Computed values

formula; symmetry; system; experiment; functional; remark; static k value
MgSe; P63mc; -; -; PBE; -; 7.3
tetragonal PbTiO3; P4mm; -; static permittivity 200 (tetragonal perovskite, 298 K); PBEsol; doubtful; 77.5
VCoSi; F-43m; +2% isotropic strain within the (001) plane; -; r2SCAN; doubtful; 40.9
MgGeN2; R-3m; +2% biaxial strain in the (0001) plane; -; PBEsol; -; 25.9
KTaO3; Pm-3m; -3% uniaxial strain along [111]; unstrained KTaO3 (Pm-3m): static permittivity 242 (298 K, at 200 kHz); r2SCAN; -; 552.9
Ba2YNbO6; Fm-3m; -; static permittivity 33 (at 1 MHz); PBE; -; 79.7
wurtzite MgTe; -; input geometry: Cmc2_1, No. 36; static permittivity 6.1 (β, wurtzite); PBE; -; 8.0
rocksalt NaCl; -; -1.5% strain applied along the [111] axis; unstrained NaCl (Fm-3m): static permittivity 5.9; PBE+D3; -; 6.6